Calculated properties

InSc<sub>5</sub>N<sub>6</sub> (Cmmm, #65), (001)-plane biaxial strain: -1%; MACE-MPA-0 (machine-learned potential); total energy per atom referenced to zero strain: 3.085 meV/atom; average in-plane stress (tensile positive): -4.345 GPa
cesium peroxide (Immm, #71); PBE; mass per unit volume: 4.508 g/cc; average nearest-neighbor distance: 2.241 Å; length of lattice vector a: 4.371 Å; unit-cell edge length b: 6.576 Å; cell parameter along the c axis: 7.633 Å; average Cs-site bond length (6 nearest neighbors): 3.043 Å [observed: density = 4.74 g/cm³ (powder, X-ray density), a = 4.322 Å (experimental cell quoted beside DFT, on the paper's own axes)]
trigonal tellurium (P3<sub>1</sub>21, #152), at 1.5 GPa; PBE+D4 (remark: without LO-TO splitting); top zone-centre optical mode: 128 cm-1 [observed: Te (crystalline tellurium, P3121) at ambient pressure: highest zone-centre phonon = 142 cm⁻¹ (Raman scattering)]
Hf<sub>6</sub>CN<sub>5</sub> (P-3m1, #164), uniaxial strain ε = +0.5% along [1-100]; r2SCAN; length of lattice vector a: 3.220 Å; cell parameter along the c axis: 15.65 Å; mass per unit volume: 13.66 g/cc; average nearest-neighbor distance: 2.256 Å; min. Hf–1NN distance: 2.248 Å; longest Hf–X distance (X = first-shell neighbor): 2.317 Å
ordered Zr<sub>0.5</sub>Ti<sub>0.5</sub>O<sub>2</sub> (Cm, #8), uniaxial strain ε = -1.6% along [010]; PBEsol; length of lattice vector a: 12.88 Å; unit-cell edge length b: 3.803 Å; cell parameter along the c axis: 6.806 Å; mass per unit volume: 4.242 g/cc; average nearest-neighbor distance: 1.907 Å; min. O–1NN distance: 1.739 Å [observed: unstrained Zr0.5Ti0.5O2 (orthorhombic, Pbcn): density = 5.15 g/cm³ (theoretical density from unit cell)]
FePd (P63/mmc); PBE; ΔH<sub>f</sub>: 0.0 eV/atom
AlBN<sub>2</sub> (P-6m2, #187), at 1 GPa; PBEsol0; calculated direct band gap: 4.144 eV
gold (Fm-3m, #225); r2SCAN; DOS within ~0.2 eV of E<sub>F</sub>: 0.269 states/eV per atom; avg. Fermi velocity v<sub>F</sub>: 14.30 10⁵ m/s; Hill-averaged shear modulus G<sub>H</sub>: 18.34 GPa; VRH Young's modulus: 52.91 GPa; Poisson's ratio from the Hill-averaged bulk and shear moduli: 0.443; longitudinal sound speed in the polycrystalline material: 3.095 km/s [observed: shear modulus = 27 GPa (approximate value), Young's modulus = 78 GPa (fcc), Poisson's ratio = 0.42 (fcc), longitudinal speed of sound = 3.24 km/s (polycrystal, 295 K)]
HfSSe (R3m, #160), constrained to the MoSSe lattice; PBE+D3(BJ); DOS within ~0.2 eV of E<sub>F</sub>: 0.598 states/eV per atom; avg. Fermi velocity v<sub>F</sub>: 3.145 10⁵ m/s
Ru<sub>2</sub>SrBaO<sub>6</sub> (Fm-3m, #225); MACE-MPA-0 (machine-learned potential); softest optical mode frequency at q = 0 (negative if unstable): -129.0 cm-1
CSi<sub>9</sub> (R3m, #160); SCAN (remark: doubtful: it includes the strain energy of another functional's geometry); ΔH<sub>f</sub>: 0.2 eV/atom
PtTiSi<sub>2</sub> (Pmn2<sub>1</sub>, #31), (001)-plane biaxial strain: -0.75%; r2SCAN; DOS within ~0.2 eV of E<sub>F</sub>: 0.392 states/eV per atom
calcite-type nickel carbonate, uniaxial strain ε = -1% along [11-20]; LDA+U; largest local magnetic moment (spin contribution): 1.710 μ_B [observed: NiCO3 (R-3c): ordered moment = 1.9 μB (for Ni, at 4.5 K, by neutron diffraction, on a powder)]
Al<sub>2</sub>In<sub>4</sub>B<sub>2</sub>Sb<sub>3</sub>As<sub>5</sub> (P1, #1); PET-OMAD-S+D3(BJ) (machine-learned potential); polycrystalline shear wave velocity: 2.240 km/s; Θ<sub>D</sub> (elastic): 258.9 K
TaNbW2As8 (Cm), -3% biaxial strain in the (100) plane; PBEsol; V/N: 17 A^3/atom
PdNiSi2 (Pmn21), +3% uniaxial strain along [001], other dimensions held; PBEsol; DOS within ~0.2 eV of E<sub>F</sub>: 0.273 states/eV per atom
Ga<sub>2</sub>InP<sub>2</sub>As (P3m1, #156), at 6 GPa; r2SCAN; softest optical mode frequency at q = 0 (negative if unstable): 44.00 cm-1
HgPtO<sub>2</sub> (P2<sub>1</sub>/c, #14), uniaxial strain ε = +1% along [010]; SevenNet-0 (machine-learned potential) (remark: doubtful: it relaxed to a cell whose proportions differ from the given one's by over 8%); V/N: 16 A^3/atom
ZrSi<sub>3</sub>O<sub>8</sub> (Pm, #6); HSE06; calculated band gap E<sub>g</sub>: 5.8 eV
Li<sub>2</sub>KAsO<sub>4</sub> (I-42m, #121); HSE06; calculated band gap E<sub>g</sub>: 6.1 eV
ordered Sn<sub>0.25</sub>Si<sub>0.75</sub>O<sub>2</sub> (Immm, #71); PBE+D3 (remark: doubtful: it includes the strain energy of another functional's geometry); energy relative to the Cmmm ordering: 11.70 meV/atom
AlInSc<sub>2</sub>N<sub>4</sub> (P2/m, #10); r2SCAN (remark: doubtful: it includes the strain energy of another functional's geometry); ΔH<sub>f</sub>: -1.3 eV/atom
YH<sub>2</sub>Cl (P6/mmm, #191); PBE; softest optical mode frequency at q = 0 (negative if unstable): 24.35 cm-1
WTaSe<sub>2</sub>Te<sub>2</sub> (P3m1, #156); r2SCAN (remark: doubtful); DOS within ~0.4 eV of E<sub>F</sub>: 0.438 states/eV per atom
Hf2TiSnS8 (Cm), +3% biaxial strain in the (100) plane; MACE-MPA-0+D3(BJ) (machine-learned potential); V/N: 22 A^3/atom
HfCrAgS<sub>4</sub> (P2/m, #10); PBEsol; length of lattice vector a: 6.006 Å; unit-cell edge length b: 3.538 Å; cell parameter along the c axis: 6.354 Å; mass per unit volume: 5.741 g/cc; average nearest-neighbor distance: 2.456 Å; conventional unit cell angle β: 91.15 deg
MoTaSe<sub>4</sub> (P-6m2, #187), uniaxial strain ε = -0.8% along [11-20]; rev-vdW-DF2; DOS within ~0.2 eV of E<sub>F</sub>: 0.436 states/eV per atom
baddeleyite-type NbNO (P21/c), +3% biaxial strain in the (001) plane; PBEsol; V/N: 11 A^3/atom [observed: unstrained NbNO (P21/c): volume = 10.65 Å³/atom (diffraction)]
Sr2NbWO6 (P4/m), at 8 GPa; LDA; V/N: 12 A^3/atom
δ2-molybdenum mononitride; PBE; length of lattice vector a: 2.858 Å; cell parameter along the c axis: 5.689 Å; mass per unit volume: 9.074 g/cc; average nearest-neighbor distance: 2.178 Å [observed: MoN (hexagonal): density = 9.2 g/cm³ (298 K)]
cubic magnesium silicide; r2SCAN; V/N: 21 A^3/atom [observed: volume = 21.34 Å³/atom (diffraction)]
15R-SiC (R3m), +1% uniaxial strain along [0001]; PET-OMAD-S (machine-learned potential); V/N: 10 A^3/atom [observed: unstrained SiC (P3m1): volume = 10.33 Å³/atom (diffraction)]